{"formula": "Hf2ReIr", "sg": "Fm-3m", "case": "neutral Ir-on-Re antisite, 32-atom cell", "xc": "PBEsol", "mean outward shift of the defect site's first shell of neighbours [Å]": 0.010, "largest shift of a host atom [Å]": 0.010}
{"formula": "ordered SnS₁.₅Se₀.₅", "sg": "Cm, No. 8", "case": "two-dimensional structure, 2 layers thick", "xc": "PBE+D3(BJ)", "electron affinity [eV]": 5.2}
{"formula": "ScLaBiFeO₆", "sg": "R3, No. 146", "xc": "PBEsol", "remark": "not the ground state", "shear modulus (Hill average) [GPa]": 57.64, "Young's modulus (Hill average) [GPa]": 149.1, "elastic constant C11 [GPa]": 253.5, "elastic constant C12 [GPa]": 123.8, "elastic constant C13 [GPa]": 71.00, "elastic constant C33 [GPa]": 130.8}
{"formula": "In₂AlSb₃", "sg": "P3m1, No. 156", "case": "(11-20) face, t_film = 4.5 Å", "xc": "r²SCAN", "mean distance to the nearest neighbour [Å]": 2.712, "distance between the film's outermost nuclei [Å]": 3.044, "shortest distance between two atoms [Å]": 2.622}
{"formula": "CuS2", "sg": "Pa-3", "case": "neutral S vacancy, 24-atom cell", "xc": "LDA", "density of states within about 0.4 eV of the Fermi level [states/eV per atom]": 0.525}
{"formula": "CdI2-type FeI₂", "case": "two-dimensional structure, 2 layers thick", "xc": "rVV10", "work function [eV]": 5.2}
{"formula": "GaP", "sg": "P3m1, No. 156", "case": "Te-on-P substitution (Te_P), 1/18 substitution", "xc": "mBJ", "theoretical widest gap near the Fermi level [eV]": 1.962, "theoretical gap between filled and empty levels [eV]": 0.000, "observed": "undoped GaP (zincblende, F-43m): band gap = 2.3 eV (300 K)"}
{"formula": "Au2Pb", "sg": "Fd-3m", "case": "In substituting for Au, 1 in 16", "xc": "PBE", "lattice constant a [Å]": 8.143, "change in volume per atom [%]": 1.226}
{"formula": "InGaS₃", "sg": "C2/m, No. 12", "xc": "r²SCAN", "lattice constant a [Å]": 16.46, "lattice constant b [Å]": 3.774, "lattice constant c [Å]": 7.188, "density [g/cm³]": 4.268, "mean distance to the nearest neighbour [Å]": 2.338, "β of the conventional cell [°]": 101.9}
{"formula": "Cs2AgGaF6", "sg": "Fm-3m", "case": "(110) surface, 6.4 Å film", "xc": "PBE", "surface energy [J/m2]": 0.3}
{"formula": "CrMoCN", "sg": "P-6m2, No. 187", "case": "(11-20) face, t_film = 6.9 Å", "xc": "PBE", "remark": "doubtful", "work function [eV]": 3.8}
{"formula": "AlNbN₂Br₂", "sg": "Pm, No. 6", "xc": "PBE+D3(BJ)", "volume [Å³/atom]": 17}
{"formula": "ordered Cs₀.₅Rb₀.₅NaBeF₄", "sg": "P3, No. 143", "xc": "MS2", "electron effective mass [m_e]": 0.60}
{"formula": "Pt", "sg": "R-3m, No. 166", "case": "neutral Pt self-interstitial (Ptᵢ), biaxially strained by +2.4% in the (111) plane, supercell of 27 atoms, pure-element chemical potentials", "xc": "PBE", "remark": "doubtful: it includes the strain energy of another functional's geometry", "formation energy [eV]": 8.6}
{"formula": "CuAl₅", "sg": "P-3m1, No. 164", "case": "neutral Cu vacancy defect (v_Cu), 48-atom supercell", "xc": "r²SCAN", "density of states within about 0.4 eV of the Fermi level [states/eV per atom]": 0.342}
{"formula": "Hf₂N₂O", "sg": "C2/c, No. 15", "case": "(001) face, t_film = 7.2 Å", "xc": "PBEsol", "surface energy [J/m2]": 1.4}
{"formula": "AgScS₂", "sg": "R3m, No. 160", "case": "(11-20) face, t_film = 5.6 Å", "xc": "PBE", "ionization potential [eV]": 5.7}
{"formula": "ordered In₀.₇₅Al₀.₂₅P₀.₇₅Sb₀.₂₅", "sg": "R3m, No. 160", "case": "neutral Sb vacancy defect (v_Sb), 32-atom cell, μ_i = μ_i(pure element)", "xc": "r²SCAN", "remark": "doubtful", "formation energy [eV]": 1.4}
{"formula": "FePd₃", "sg": "Pmmm, No. 47", "xc": "MACE-MPA-0 (machine-learned potential)", "lowest optical phonon at the zone centre (negative if imaginary) [cm⁻¹]": 97.60}
{"formula": "zinc-blende SiGe", "sg": "F-43m", "case": "(110) surface, 11.8 Å film, hydrogen-capped", "xc": "HSE06@PBE", "theoretical smallest direct gap [eV]": 1.571}
{"formula": "Mg2ZnO3", "sg": "P-3m1", "case": "neutral O vacancy (next to 3 Mg and 3 Zn), 24-atom cell", "xc": "PBE+D3", "theoretical widest gap near the Fermi level [eV]": 2.058, "theoretical gap between filled and empty levels [eV]": 2.058}
{"formula": "B2 AlPt", "xc": "PBEsol", "volume [Å³/atom]": 14}
{"formula": "LaGaO₃", "sg": "Imma, No. 74", "case": "neutral La vacancy defect (v_La), 30-atom supercell", "xc": "PBEsol", "net spin moment of the cell [μB]": 3, "largest spin moment on one atom [μB]": 0.403}
{"formula": "anatase-type SnO2", "sg": "I41/amd", "xc": "SevenNet-0+D3(BJ) (machine-learned potential)", "volume [Å³/atom]": 14, "observed": "SnO2 (P42/mnm): volume = 11.92 Å³/atom (diffraction)"}